TiMo [Cmmm], at a pressure of 8 GPa
functional: EAM (force field)
remark: doubtful: it relaxed to a cell whose proportions differ from the given one's by over 8%
cell volume per atom: 15.8 Å^3/atom

Hf3Au4 [R-3]
functional: PBEsol
near-Fermi-level density of states (DOS, window half-width ≈ 0.4 eV): 0.803 states/eV per atom

NaCdSb [Pnma], -2.4% equibiaxial strain in (100)
functional: PBEsol
cell volume per atom: 25.5 Å^3/atom

BiYO$_2$Te [I4mm], uniaxial strain ∥ [100]: +0.8%
functional: GLLB-SC
theoretical energy gap: 1.89 eV

Hf2ZrTiO8 [Pmm2]
functional: LDA
formation energy from the elements: -3.77 eV atom⁻¹

α-Ga, +1% equibiaxial strain in (100)
functional: LAK
remark: doubtful
near-Fermi-level density of states (DOS, window half-width ≈ 0.2 eV): 0.150 states/eV per atom

Sr$_2$ZrGeO$_6$ [Amm2]
functional: PBE0@PBE
theoretical energy gap: 4.84 eV

Ba$_2$BiTaO$_6$ [R$\bar{3}$], biaxially strained by +2% in the (0001) plane, cell otherwise fixed
functional: PBE
remark: doubtful
hole eff. mass (directional harmonic avg.): 0.450 m0

SiC [P3m1]
functional: TASK
average electron effective mass: 0.34 m0
expt.: SiC (phase not stated): electron mass = 0.6 m_e

galena (PbS) [Fm-3m]
functional: SCAN
cell volume per atom: 26.4 Å^3/atom
expt.: volume = 26.06 Å³/atom (250 K, diffraction)

Hf2S2SeTe [Cm], +1.5% shear strain between [010] and [100]
functional: LDA
near-Fermi-level density of states (DOS, window half-width ≈ 0.4 eV): 0.184 states/eV per atom
elastic strain energy: 0.302 meV/atom
shear stress τ: 0.288 GPa

Sc$_2$H$_3$P$_3$O$_9$ [P6$_3$/m], +2.4% equibiaxial strain in (0001)
functional: PBE
remark: without LO-TO splitting
highest phonon wavenumber at q = 0 (without LO–TO splitting): 2418 cm-1